DFT-PBEsol predicts that Ga₇P₃As₃Sb (R3m, no. 160) (+2.4% [0001] uniaxial strain) has a volume of 22.7 Å³/atom.

DFT-HSE06 gives SnTe (P6₃/mmc, no. 194) a volume of 32.8 Å³/atom. In experiments on SnTe (Fm-3m), the volume is 31.55 Å³/atom (diffraction).

MS-PBEl predicts that Ga₄ScN₅ (I4̄m2, no. 119) has a volume of 12.2 Å³/atom.

MACE-MPA-0 (machine-learned potential) gives Ga₅P₃Se₃ (Pmm2, no. 25) a volume of 23.1 Å³/atom.

DFT-PBEsol predicts that SrPtZn2 (R-3m) has a volume of 21.4 Å³/atom.

BEEF-vdW predicts that Hf₂TeSe (Imma, no. 74) has a volume of 24.9 Å³/atom.

optPBE-vdW predicts that W3MoS2Se6 (P3m1) (-0.75% biaxial strain in the (0001) plane) has a volume of 20.7 Å³/atom.

DFT-HSE06 gives Sn₂Ca₂SrBa (Pmn2₁, no. 31) a volume of 36.8 Å³/atom.

DFT (LDA) predicts that WV (Fd3̄m, no. 227) has a volume of 14.0 Å³/atom.

r2SCAN+D3(BJ)-ATM gives Pt₂TiS₂Se₄ (P3m1, no. 156) (under biaxial strain of -1.5% in the (0001) plane) a volume of 21.0 Å³/atom.

rSCAN gives Ga₂Pt₃Sr (P6/mmm, no. 191) a volume of 18.4 Å³/atom.

r2SCAN+rVV10 predicts that ScCsS₂ (R3̄m, no. 166) has a volume of 25.5 Å³/atom.